{"compound": "SnS2", "system": "sheet", "method": "DFT-HSE06", "CBM depth below vacuum [eV]": 4.9}
{"compound": "ZrHfO₄", "space_group": "P2/c", "system": "(001) surface, 5.3 Å thin film", "method": "DFT-PBEsol", "CBM depth below vacuum [eV]": 2.2}
{"compound": "C", "space_group": "Fd3̄m", "system": "(111) surface, 10.3 Å thick hydrogen-passivated film", "method": "HSE06@PBE", "CBM depth below vacuum [eV]": 0.7}
{"compound": "LiPtF₆", "space_group": "R3̄", "system": "neutral interstitial fluorine (Fᵢ), supercell size: 32 atoms", "method": "DFT-PBEsol", "maximum host-atom displacement [Å]": 0.406}
{"compound": "SnGeSe₄", "system": "sheet", "method": "RPBE+D3", "CBM depth below vacuum [eV]": 5.2}
{"compound": "MgCdCl₄", "system": "neutral vacancy on the cadmium sublattice (V_Cd) in a sheet, vs. pure elements, 24 atoms/cell", "method": "revPBE+D3", "remark": "doubtful: it includes the strain energy of another functional's geometry", "E_f [eV]": 5.0}
{"compound": "NiAs-type CrTe", "space_group": "P6₃/mmc", "method": "DFT-PBEsol", "cell volume per atom [Å3/atom]": 21, "expt.": "volume 21.31 Å³/atom (diffraction)"}
{"compound": "Rh", "space_group": "Fm-3m", "system": "(001) surface, 23.0 Å film", "method": "DFT-PBE", "surface energy per unit area [J m-2]": 2.4}
{"compound": "Ga₂TeSe", "system": "neutral vacancy on the tellurium sublattice (V_Te) (site 3 of 3) in a sheet, supercell size: 36 atoms", "method": "revPBE+D3(BJ)", "remark": "doubtful", "CBM depth below vacuum [eV]": 4.0}
{"compound": "Fe₆AsP₂", "space_group": "P6̄", "method": "PET-OMat-S (machine-learned potential)", "compression modulus [GPa]": 196}
{"compound": "HfNbCN", "space_group": "R3m", "system": "neutral vacancy on the niobium sublattice (V_Nb), supercell size: 28 atoms", "method": "DFT-r2SCAN", "mean outward NN displacement Δr around the defect [Å]": 0.080, "maximum host-atom displacement [Å]": 0.132}
{"compound": "PtSeTe", "space_group": "P3m1", "system": "phosphorus-on-tellurium substitution (P_Te), 1 of 9 replaced", "method": "PET-OMat-S (machine-learned potential)", "ΔE_sub [eV]": 0.4}
{"compound": "Zn₃STe₂", "space_group": "P3m1", "system": "(112̄0) surface, 8.3 Å thin film", "method": "DFT-PBEsol", "calculated direct band gap [eV]": 1.814}
{"compound": "InAlAsSb", "space_group": "R3m", "system": "neutral Sb-on-Al antisite, 28-atom cell", "method": "DFT-PBEsol", "DOS near EF (about ±0.4 eV) [states/eV per atom]": 0.425}
{"compound": "alumotantite (AlTaO₄)", "method": "PBE0@PBE", "calculated bandgap [eV]": 6.0}
{"compound": "In2AlAs3", "space_group": "P3m1", "method": "DFT-PBEsol", "lattice constant a [Å]": 4.207, "c-axis length [Å]": 10.31, "mass per unit volume [g cm⁻³]": 5.060, "nearest-neighbor distance averaged over all atoms [Å]": 2.541, "shortest nearest-neighbor distance [Å]": 2.450}
{"compound": "BaCaMoWO₈", "space_group": "I4̄", "method": "DFT (LDA)", "effective mass of electrons [mₑ]": 2.24}
{"compound": "Al₃As₂Sb", "space_group": "I4̄m2", "method": "HSEsol", "calculated bandgap [eV]": 1.7}
{"compound": "CaMnFeP₂", "space_group": "I4̄m2", "method": "DFT-PBEsol", "lattice constant a [Å]": 3.836, "c-axis length [Å]": 9.671, "mass per unit volume [g cm⁻³]": 4.966, "nearest-neighbor distance averaged over all atoms [Å]": 2.366, "shortest nearest-neighbor distance [Å]": 2.201}
{"compound": "Mg₂Hg₂S₃Se", "space_group": "R3m", "system": "(112̄0) surface, 6.3 Å thin film", "method": "DFT-r2SCAN", "CBM depth below vacuum [eV]": 4.0}
{"compound": "AgAuCd₂Sb₂", "space_group": "R3m", "system": "(112̄0) surface, 7.1 Å thin film", "method": "MACE-MPA-0 (machine-learned potential)", "surface energy per unit area [J m-2]": 0.5}
{"compound": "Al₃GaAs₄", "space_group": "Pm3̄m", "method": "PET-OMat-S (machine-learned potential)", "E_f [eV atom⁻¹]": -0.1}
{"compound": "Pb₄Te₃Se", "space_group": "Pmmm", "method": "SevenNet-0 (machine-learned potential)", "E_f [eV atom⁻¹]": -0.5}
{"compound": "TaSnS2", "space_group": "P63/mmc", "system": "neutral Ta vacancy, 32-atom cell, from the pure elements", "method": "PET-OMAD-S (machine-learned potential)", "E_f [eV]": 4.9}